Simulation summary

Al2SnTe (I-42d, #122) / r2SCAN / average volume per atom 30.3 Å^3/atom
CaB2O4 (P63, #173) / LDA / average volume per atom 8.6 Å^3/atom; vs measured: CaB2O4 (Pccn): volume = 10.35 Å³/atom (diffraction)
HfTaNi (P4/mbm, #127) / r2SCAN / average volume per atom 16.4 Å^3/atom
BiSe2 (C2/m, #12) / r2SCAN+rVV10 / average volume per atom 27.8 Å^3/atom